tetragonal WSi2 (I4/mmm); r2SCAN; isotropic shear modulus 209 GPa; isotropic Young's modulus 483 GPa; elastic constant C11 453 GPa; elastic constant C13 99.3 GPa; elastic constant C33 587 GPa; elastic constant C44 221 GPa; vs expt.: shear modulus = 204 GPa, Young's modulus = 467.9 GPa, C11 = 442.8 GPa, C13 = 81 GPa, C33 = 552.3 GPa, C44 = 211.6 GPa
K2AgVS4 (Fddd, No. 70); r²SCAN+D4; volume 25.7 Å³/atom; vs expt.: volume = 26.18 Å³/atom (diffraction)
zinc-blende CuCl; PBEsol; static permittivity 7.9; vs expt.: static permittivity = 7.5 (cubic -43m, single crystal)
Pb2O3 (P21/c); PBE+D3; lattice constant a 7.622 Å; lattice constant b 5.709 Å; lattice constant c 7.867 Å; cell angle β 112.87 degrees